First-principles data

PET-MAD-S 1.6 (machine-learned potential) gives rhombohedral TaWMoC₂ [R3m] a mean atomic volume of 12.0 Å3/atom.

PBE+D3 predicts that monoclinic ordered Mg₀.₇₅Zn₀.₂₅Se [Cm] has a mean atomic volume of 25.7 Å3/atom.

DFT (PBEsol) gives bcc potassium (-2.4% biaxial strain in the (110) plane) a mean atomic volume of 69.0 Å3/atom. Experiment gives unstrained K (Im-3m) a volume of 71.77 Å³/atom (66 K, diffraction).

GFN1-xTB (tight binding) gives zincblende boron phosphide a mean atomic volume of 12.0 Å3/atom. Measurements on it find a volume of 11.77 Å³/atom (diffraction).

PET-OMat-S (machine-learned potential) gives AlB2N3 [I-4m2] a mean atomic volume of 7.4 Å3/atom.

DFT (PBEsol) gives hexagonal titanium diboride (+1% biaxial strain in the (0001) plane) a mean atomic volume of 8.5 Å3/atom. As measured, unstrained TiB2 (P6/mmm) has a volume of 8.55 Å³/atom (diffraction).

r2SCAN meta-GGA predicts that orthorhombic ordered Zr₀.₂₅Ti₀.₇₅N [Cmmm] has a mean atomic volume of 10.2 Å3/atom.

DFT (PBE) gives tetragonal ordered Mg₀.₅Hg₀.₅S [P4̄m2] (+1% biaxial strain in the (001) plane) a mean atomic volume of 25.0 Å3/atom.

r2SCAN meta-GGA predicts that rhombohedral calcium cyanamide [R3̄m] has a mean atomic volume of 14.5 Å3/atom. As measured, it has a volume of 14.54 Å³/atom (diffraction).

DFT (PBEsol) gives cubic zinc oxide [F4̄3m] (at 3 GPa) a mean atomic volume of 11.6 Å3/atom. Measurements on ZnO (P63mc) at ambient pressure find a volume of 11.90 Å³/atom (298 K, diffraction).

DFT (PBEsol) gives Nb2IrCu [Pmm2] a mean atomic volume of 15.1 Å3/atom.

r2SCAN meta-GGA gives tetragonal Ge₂Si [I4₁/amd] a mean atomic volume of 21.9 Å3/atom.